First-principles data

| compound | space group | system | theory | result | expt. |
|---|---|---|---|---|---|
| orthorhombic CuSrO2 | - | - | PBEsol | lattice constant a 3.578 Å; lattice constant b 16.00 Å; lattice constant c 3.917 Å | a = 3.577, b = 16.342, c = 3.918 Å (orthorhombic zigzag-chain, single crystal, Cmcm setting, on the paper's own axes) |
| Al2SiO5 | Cmcm, No. 63 | - | PBEsol | lattice constant a 3.550 Å; lattice constant b 9.214 Å; lattice constant c 9.099 Å | - |
| titanium disulfide (TiS2) | - | two-dimensional structure | PBE | lattice constant a 3.341 Å; mean distance to the nearest neighbour 2.449 Å; height between the outermost atoms 3.017 Å; mean distance from S to its 3 nearest neighbours 2.449 Å | - |
| H12CrN4Cl2I | C2/m, No. 12 | Se incorporated on the Cl sublattice (Se_Cl), 1 out of 4 | PBEsol | lattice constant a 8.819 Å; lattice constant b 8.000 Å; lattice constant c 8.027 Å; mean distance from the doped site to its 3 nearest neighbours 2.321 Å; change in volume per atom -0.025 % | - |
| Ni2BaP4 | I4/mmm, No. 139 | La incorporated on the Ba sublattice (La_Ba), 1 out of 4 | PBEsol | lattice constant a 6.512 Å; lattice constant c 5.620 Å; mean distance from the doped site to its 24 nearest neighbours 3.463 Å; change in volume per atom -1.374 % | - |
| Al3InMg2O8 | Cm, No. 8 | - | PBE | lattice constant a 16.93 Å; lattice constant b 3.204 Å; lattice constant c 5.576 Å; density 4.116 g/cm³; mean distance to the nearest neighbour 1.925 Å; β of the conventional cell 96.69 ° | - |
| V2CN | P4/mmm, No. 123 | - | PBE | lattice constant a 2.925 Å; lattice constant c 4.140 Å; density 5.996 g/cm³; mean distance to the nearest neighbour 2.068 Å; shortest distance between two atoms 2.068 Å | - |
| alpha-TiCl3 | R-3 | Sn substituting for Ti, 12.5% Sn | r²SCAN+D3(BJ) | lattice constant a 6.177 Å; lattice constant c 17.36 Å; mean distance from the doped site to its 6 nearest neighbours 2.719 Å; change in volume per atom 6.583 % | - |
| ordered GaP0.5As0.5 | R3m, No. 160 | Si incorporated on the P sublattice (Si_P) (site 1 of 2), 25% Si doping | PBEsol | lattice constant a 3.921 Å; lattice constant c 38.86 Å; mean distance from the doped site to its 4 nearest neighbours 2.424 Å; change in volume per atom 0.994 % | - |
| Sn5Si7 | P1, No. 1 | - | PBEsol | lattice constant a 4.124 Å; lattice constant b 7.256 Å; lattice constant c 10.99 Å | - |
| Y2C2IBr | Cm | - | PBE+D3(BJ) | lattice constant a 7.079 Å; lattice constant b 3.805 Å; lattice constant c 10.12 Å; density 4.996 g/cm³; mean distance to the nearest neighbour 2.210 Å; β of the conventional cell 94.38 ° | - |
| W7Mo | P-4m2 | Zr substituting for W (site 2 of 3), 3.57% Zr | PBEsol | lattice constant a 5.056 Å; lattice constant c 5.023 Å; mean distance from the doped site to its 14 nearest neighbours 2.958 Å; change in volume per atom 0.764 % | - |